First-principles data

[r²SCAN+D3(BJ)] TeSe3O8 (space group Pm, no. 6), +1% uniaxial strain along [010]: cell volume per atom = 14.3 Å^3/atom
[DFT (r2SCAN)] YSc2InN (space group P4/mmm), -1.5% biaxial strain in the (100) plane: cell volume per atom = 18.9 Å^3/atom
[DFT (PBEsol)] Ti2PtAl3 (space group Cmmm): cell volume per atom = 15.2 Å^3/atom
[MACE-MPA-0+D3(BJ) (machine-learned potential)] LiLaTe2 (space group R-3m, no. 166): cell volume per atom = 29.9 Å^3/atom
[DFT (r2SCAN)] Heusler MnNi2Sb: cell volume per atom = 13.7 Å^3/atom [experiment: volume 13.50 Å³/atom (diffraction)]
[DFT (PBEsol)] CuAg3Hg2Si2S8 (space group P1, no. 1), at 1 GPa: cell volume per atom = 20.6 Å^3/atom
[rev-vdW-DF2] Sc2CF2 (space group R-3m, no. 166): cell volume per atom = 13.2 Å^3/atom
[hybrid DFT (HSE06)] Zr2FeNi9 (space group P4/mmm, no. 123): cell volume per atom = 12.3 Å^3/atom
[SOGGA11] Mg7Sn (space group Fm-3m, no. 225), +3% biaxial strain in the (001) plane: cell volume per atom = 25.0 Å^3/atom
[hybrid DFT (HSE06)] Hf2Ga2C (space group R-3m, no. 166): cell volume per atom = 17.5 Å^3/atom
[PET-MAD-S 1.6+D3(BJ) (machine-learned potential)] Ag2ZnSiSeTe3 (space group Cm): cell volume per atom = 27.8 Å^3/atom
[DFT (PBEsol)] YAl2Ga6 (space group P6/mmm, no. 191): cell volume per atom = 18.0 Å^3/atom
[rMS-RPBEl] ZnSnBr6 (space group R-3, no. 148): cell volume per atom = 31.1 Å^3/atom
[PET-OMAD-S (machine-learned potential)] In6WO12 (space group R-3, no. 148), +2.4% uniaxial strain along [0001]: cell volume per atom = 12.5 Å^3/atom [experiment: unstrained In6WO12 (R-3): volume 12.19 Å³/atom (diffraction)]
[AM05] TiAuNiGa (space group F-43m, no. 216): cell volume per atom = 14.3 Å^3/atom
[DFT (PBEsol)] CoCuAuNi2 (space group P4mm, no. 99), -1.6% biaxial strain in the (001) plane: cell volume per atom = 11.9 Å^3/atom
[PET-OMat-S (machine-learned potential)] Cu2AuGaSe4 (space group I-42m, no. 121), -1% biaxial strain in the (100) plane: cell volume per atom = 22.8 Å^3/atom
[rVV10] phosphorus pentachloride (PCl5) (space group P21/c, no. 14): cell volume per atom = 27.0 Å^3/atom
[DFT (r2SCAN)] HfIrSn (space group P-62m, no. 189): cell volume per atom = 18.9 Å^3/atom
[DFT (r2SCAN)] Ni2Cu4Al9 (space group P-3m1, no. 164): cell volume per atom = 14.1 Å^3/atom
[PET-OMat-S (machine-learned potential)] CeCo3B2 (space group P6/mmm, no. 191), +2% biaxial strain in the (0001) plane: cell volume per atom = 11.2 Å^3/atom [experiment: unstrained CeCo3B2 (P6/mmm): volume 11.23 Å³/atom (diffraction)]
[DFT (r2SCAN)] TiSi3VC5 (space group P3m1, no. 156): cell volume per atom = 11.1 Å^3/atom
[DFT (r2SCAN)] Zr8OsRu (space group P-1, no. 2): cell volume per atom = 20.8 Å^3/atom
[hybrid DFT (HSE06)] Au4Cu4Ge (space group I4/mmm): cell volume per atom = 15.2 Å^3/atom